Ba4PdSBr2 [P2/m] by r2SCAN+rVV10 → volume per atom 36 Å^3/atom
Ac3Al2TiO9 [C2/m] by r2SCAN+U shifted to the HSE06 gap → theoretical excess of the optical onset over the energy gap 0.39 eV, photon energy at which the direct absorption coefficient reaches 10 μm⁻¹ 5.94 eV, direct optical absorption coefficient α at λ = 589 nm 0.00 per μm, ideal solar cell efficiency η (thickness L = 0.5 μm, direct absorption) 3.9 %
SrCu4As2 [R-3m] by DFT (r2SCAN) → As quadrupolar coupling constant CQ (absolute value) 0.769 MHz, highest ν_NQR(As) 0.384 MHz
NiZnGa2 [Cmcm] by DFT (r2SCAN) → modulus of rigidity (G) 46.4 GPa, E 121 GPa, lateral contraction ratio ν 0.31, density 7.81 g/cm^3, B 97.0 GPa, AU 2.8
Mg6Pt2Au [P-3m1] by DFT (r2SCAN) → volume-normalised absorption cross-section of a small spherical particle in water over 400–700 nm 21 μm²/μm³, volume-normalised absorption cross-section of a small spherical particle in water over 700–1350 nm 3.1 μm²/μm³
La2Ni2Ag [P4/mbm] by DFT (r2SCAN) → perceptual lightness L* 81, CIELAB a* 1, color parameter b* 4, C* 4
Ni7GeP2 [I4/mmm] by DFT (r2SCAN) → DOS at EF 0.54 per eV per atom
CaGe(PO4)2 [C2/m] by DFT (r2SCAN) → theoretical band-gap energy 5.1 eV
Nd2Fe2O3Se2 [I4/mmm] by DFT (r2SCAN) → largest local spin moment inside an atomic sphere, neglecting 4f moments 3.19 μ_B, ΔE (lowest non-altermagnetic order minus lowest altermagnetic order) -38 meV per magnetic atom
SrCa6Mg [Amm2] by DFT (r2SCAN) → magnetization 0.015 T, degree of spin polarisation at the Fermi energy -24 %
C10H11NO3S [P-1] by hybrid DFT (HSE06) → theoretical band-gap energy 4.5 eV
CsRb3Cd2Pb2 [Pm] by DFT (r2SCAN) → occupation n_5p per Cs atom 6.0, band center ε_5p − E_VBM of occupied Cs states -10.12 eV, occupation n_4p per Rb atom 6.0, band center ε_4p − E_VBM of occupied Rb states -12.76 eV, occupation n_4d per Cd atom 10, band center ε_4d − E_VBM of occupied Cd states -8.85 eV
MgNiPtGa [I-4m2] by DFT (r2SCAN) → DOS at EF 0.29 per eV per atom
ilmenite-type ZnSiO3 [R-3] by DFT (r2SCAN) → volume per atom 9 Å^3/atom [observed: ZnSiO3 (C2/c): volume 11.05 Å³/atom (diffraction)]
LiThPdGe2 [I-4m2] by DFT (r2SCAN) → avg. Im ε_inter for λ from 800 to 2500 nm 23
Ba3CrU2S9 [P-3m1] by r2SCAN+rVV10 → chromium site moment 2.65 μ_B, uranium site moment 1.45 μ_B
Sr3Ga2Ge3 [Cmcm] by DFT (r2SCAN) → dip position in the reflection spectrum 700 nm, R_min at the reflectivity dip 43 %
Sr2AgSi [P21/m] by DFT (r2SCAN) → average net Bader charge per Sr atom 1.32 e, average net Bader charge per Ag atom -1.10 e, average net Bader charge per Si atom -1.53 e
MgGaSn [I4mm] by DFT (r2SCAN) → mean atoms-in-molecules (AIM) basin volume for Mg 7.9 Å^3, mean atoms-in-molecules (AIM) basin volume for Ga 26.4 Å^3, mean atoms-in-molecules (AIM) basin volume for Sn 30.9 Å^3
Ca2Pd2Ag [Immm] by DFT (r2SCAN) → stiffness coefficient c11 120 GPa, stiffness coefficient c12 81.5 GPa, stiffness coefficient c13 36.4 GPa, stiffness coefficient c22 104 GPa, stiffness coefficient c23 41.0 GPa, stiffness coefficient c33 98.7 GPa
LaMn4Al8 [I4/mmm] by DFT (r2SCAN) → mean atoms-in-molecules (AIM) basin volume for La 21.2 Å^3, mean atoms-in-molecules (AIM) basin volume for Mn 17.6 Å^3, mean atoms-in-molecules (AIM) basin volume for Al 14.9 Å^3
lithium hexafluorozirconate [P21/c] by r2SCAN + SOC → valence-band spin splitting Δv 0.00 meV, valence-band spin-splitting coefficient α 0.00 eV Å, spin splitting ΔCB 0.00 meV, spin-splitting parameter α of the conduction band 0.00 eV Å
HfNiP2 [P4/nmm] by DFT (r2SCAN) → bulk modulus K 169 GPa
ScAl3N4 [Cm] by DFT (r2SCAN) → modulus of rigidity (G) 90.0 GPa, E 233 GPa, lateral contraction ratio ν 0.29, density 3.33 g/cm^3, B 185 GPa, AU 0.15